Simulation summary

We ran r2SCAN on In2Ga2STe5 (space group Cm) and found that its volume is 33.0 Å³/atom.

We ran r2SCAN on Y4Ag4SeS3Te4 (space group Pm) and found that its volume is 26.2 Å³/atom.

We ran OFR2 on Sr3GaO (space group Pm-3m, cubic) and found that its volume is 26.3 Å³/atom.

We ran PBEsol on TaNb2 (space group I4/mmm, tetragonal) and found that its volume is 17.6 Å³/atom.

We ran PBEsol on Cu4Zr2TeS5 (space group Cm, monoclinic) and found that its volume is 19.2 Å³/atom.

When Sc2Co2RhSn2 (space group Cm, monoclinic) is calculated with PET-OMat-S (machine-learned potential), the volume is 17.2 Å³/atom.

We ran rVV10 on PdZrWSe6 (space group Cm, monoclinic) and found that its volume is 23.0 Å³/atom.

We ran r2SCAN on Co3Al (space group Fm-3m) and found that its volume is 11.3 Å³/atom.

When rock-salt cadmium(II) oxide is calculated with r²SCAN+D4, the volume is 13.1 Å³/atom. Experiment gives CdO (Fm-3m) a volume of 12.95 Å³/atom (diffraction).

We ran PET-OMAD-S (machine-learned potential) on Zn2SnGeP4 (space group Pm) and found that its volume is 21.0 Å³/atom.

When Cs2Zn2STe2 (space group C2/m) is calculated with PET-OMat-S (machine-learned potential), the volume is 35.5 Å³/atom.

We ran MACE-MPA-0+D3(BJ) (machine-learned potential) on aluminum(II) oxide (AlO) (space group I4/mmm, tetragonal) and found that its volume is 12.3 Å³/atom.

When Ga3P2Sb (space group Cm, monoclinic) is calculated with r2SCAN, the volume is 22.9 Å³/atom.

When ZrBr2I2 (space group C2/c, monoclinic) is calculated with PET-OMat-S+D3(BJ) (machine-learned potential), the volume is 36.1 Å³/atom.

When Ti2N2S (space group Cmc21) is calculated with LDA, the volume is 16.8 Å³/atom.

We ran SevenNet-l3i5 (machine-learned potential) on Ag5AuIn4Sb4 (space group P-1) (remark: doubtful: the cells may differ in a second way, such as a distortion that only some of them made, so their differences needn't come from the stated change) and found that its volume is 24.9 Å³/atom.